DFT results

formula	symmetry	system	method	remark	theoretical band-gap energy [eV]	experimental value
Ga16NiCo47	#42	-	DFT (r2SCAN)	-	0.0	-
Pb24O47F	#6	spin-paired calculation	DFT (r2SCAN)	-	0.0	-
CuRbTe3	#14	-	hybrid DFT (HSE06)	-	1.0	-
Cs2Ag2TiS4	P42/mcm	-	DFT (r2SCAN)	-	1.8	optical gap 2.44 eV (at an unstated temperature, from optical measurements)
SnPb2Ca5Br16	#8	-	HSEsol	-	3.7	-
Pr2H4Te	#166	-	hybrid DFT (HSE06)	4f levels left out	2.0	-
HgKBr3	#15	-	hybrid DFT (HSE06)	-	2.4	-
CdSbBr	#11	-	rev-vdW-DF2	-	0.8	-
Zn2Cd2TeSe3	#5	-	hybrid DFT (HSE06)	-	1.8	-
AlPt6Fe5	#65	-	DFT (r2SCAN)	-	0.0	-
Co5Fe	#65	-	r2SCAN+rVV10	-	0.0	-
Re6Tl5Se8Cl7	#161	-	hybrid DFT (HSE06)	-	2.8	-
hexagonal gallium(II) sulfide	-	-	G0W0 with spin-orbit coupling	-	2.8	band gap 2.5 eV
Al2Te4O11	#14	-	r2SCAN+D4	-	3.2	-
Mg6YPr	#166	-	DFT (r2SCAN)	4f levels left out	0.0	-
CoMgOS	#186	-	hybrid DFT (HSE06)	-	2.6	-
Cs4TeO8Se	#156	spin-paired calculation	hybrid DFT (HSE06)	-	5.0	-
AgHoTe2	#113	-	hybrid DFT (HSE06)	4f levels left out	1.4	-
Ba2MgP2	Cmc21	-	evGW0	-	1.9	-
LaNbO4 (lanthanum niobate)	#88	-	hybrid DFT (HSE06)	-	5.8	LaNbO4 (C2/c): optical gap 4.35 eV (from a fit that allows for excitons, at an unstated temperature, by diffuse reflectance, on a powder)
ZnCu2SiSeS3	#1	-	hybrid DFT (HSE06)	-	2.7	-
Ca(OH)Cl (calcium chloride hydroxide)	#186	-	hybrid DFT (HSE06)	-	7.0	-
Cu2ZnGeTe2S2	P1	-	hybrid DFT (HSE06)	-	1.1	-
Bi4Ga4CdS	#160	-	hybrid DFT (HSE06)	-	0.0	-
WAl7Ag8O16	#164	-	DFT (r2SCAN)	-	0.0	-
TiS3 (titanium trisulfide)	#11	-	DD-r2SCANH	-	1.1	band gap 1.3 eV
GaCo3Ge2	#191	-	DFT (r2SCAN)	-	0.0	-
W4CuLa2RbO16	#1	-	HSEsol	-	3.0	-
AlZn2AgS4	#121	-	hybrid DFT (HSE06)	-	3.1	-
Ag2HgGeS4	I-42m	-	hybrid DFT (HSE06)	-	1.2	-
Y5GaSe5	C2/m	-	r2SCANh	-	0.0	-
Au7BiBa4F32	#1	-	hybrid DFT (HSE06)	-	4.2	-